First-principles data

- osmium trioxide (space group Pm-3m): LDA electronic density of states near the Fermi level (within about 0.2 eV) 0.351 states/eV per atom, ⟨vF⟩ 7.506 10⁵ m/s
- Pb2HfTiO6 (space group I4/m), under biaxial strain of -1.5% in the (001) plane: PET-OMat-S (machine-learned potential) V/N 13 Å³ per atom
- W3MoO12 (space group I4mm), under biaxial strain of +0.5% in the (001) plane: PBEsol lattice strain Δd/d0 of the (001) planes -0.420 %
- cubic potassium antimonide, at 3 GPa: PET-OMAD-S (machine-learned potential) lowest optical-branch frequency at the BZ center (negative for an imaginary mode) 86.56 cm-1
- sodium lanthanum titanate (space group P4/mmm), under uniaxial strain of -0.8% in the [110] direction: PBEsol V/N 12 Å³ per atom
- Ru2GeSi (space group P21), at 3 GPa: mBJ calculated min. direct gap 0.385 eV; vs expt.: RuSi0.5Ge0.5 (alloy, P213) at ambient pressure: band gap = 0.2 eV (electrical transport)
- TiTaO4 (space group R-3m): BLYP (remark: doubtful: it includes the strain energy of another functional's geometry) formation energy -2.8 eV atom⁻¹
- Ta3S5Te, nanosheet, in-plane strain: +4%, biaxial: PET-OMat-S (machine-learned potential) energy relative to the unstrained structure 30.87 meV per atom, avg. in-plane σ2D (tension > 0) 3.349 N/m